Simulation summary

Crystal	Space group	System	lab value	Functional	Remark	Calculated band gap [eV]
monoclinic IrCa4N3	P2_1/m, no. 11	-	-	r2SCAN+rVV10	-	0.00
trigonal Mg2H2Se	P-3m1, no. 164	-	-	DFT-HSE06	-	1.56
triclinic AgNaAs2S4	P1, no. 1	-	-	DFT-HSE06	-	1.87
rhombohedral Ru3Zr2Si	R-3m, no. 166	-	-	DFT-r2SCAN	-	0.00
triclinic LiNO3·H2O	P1, no. 1	-	-	DFT-HSE06	-	5.53
rhombohedral potassium hexafluorovanadate(V)	R-3, no. 148	-	-	DFT-HSE06	-	5.05
tetragonal Be2IrOsSi	P4/nmm, no. 129	-	-	DFT-r2SCAN	-	0.00
BaTiGe3O9	P-6c2	-	-	DFT-HSE06	-	5.06
TiMoRu2As2	R3m	-	-	DFT-r2SCAN	-	0.23
trigonal Sn3Li3AsP2	P31m, no. 157	-	-	DFT-HSE06	-	0.71
rhombohedral K3CO3F	R-3c, no. 167	-	-	DFT-HSE06	-	5.87
tetragonal GeSF2	I-4m2, no. 119	-	-	r2SCAN+D4	-	0.85
orthorhombic NiTl2Se2	Pbam, no. 55	-	-	DFT-HSE06	-	0.54
monoclinic mercury gallium telluride	Pc, no. 7	-	-	DFT-HSE06	-	1.56
rhombohedral SbIO6	R3, no. 146	-	-	DFT-HSE06	-	3.95
cubic NiRb2Cl6	Fm-3m, no. 225	start: r²SCAN	-	GW (G₀W₀@r2SCAN)	-	2.56
trigonal SnCs4SbF3	P3m1, no. 156	-	-	rev-vdW-DF2	-	0.97
tetragonal thulium oxide iodide	P4/nmm, no. 129	-	-	optB86b-vdW	4f levels left out	3.32
tetragonal CaSrS4	I422, no. 97	-	-	HSE06+D3	-	2.24
LiMnAs	P4/nmm	-	-	DFT-HSE06	-	1.41
orthorhombic Zn2GaO5B	Pbam, no. 55	-	-	G0W0 with spin-orbit coupling	-	5.13
tetragonal ZnCuCsS2	I-4m2, no. 119	-	-	DFT-HSE06	-	2.69
scheelite-type lutetium vanadate	I4_1/a, no. 88	-	LuVO4 (I41/amd): band gap 3.87 eV (luminescence excitation spectra)	DFT-HSE06	-	4.18
cubic perovskite rubidium magnesium trifluoride	-	-	-	DFT-r2SCAN	-	8.31
PrPd4Ag5	P4/mmm	-	-	DFT-r2SCAN	4f levels left out	0.00
MgIn2SnP4	I-4	start: HSE06	-	GW (G₀W₀@HSE06)	-	1.85
PbTe	P63/mmc	-	PbTe (rock-salt, Fm-3m): band gap 0.3 eV	DFT-HSE06	-	0.81
orthorhombic TaOBr2	Pmmn, no. 59	-	-	DFT-HSE06	-	1.78
AuZnIn	F-43m	-	-	DFT-r2SCAN	-	0.00
rhombohedral Au3Rh3Ac4Y5	R3, no. 146	-	-	DFT-r2SCAN	-	0.00
2H delafossite CuYO2	-	-	CuYO2 (phase not stated): optical gap 3.5 eV	DFT-HSE06	-	3.96
Rb2KGe3Cl9	P-1	-	-	DFT-HSE06	-	4.48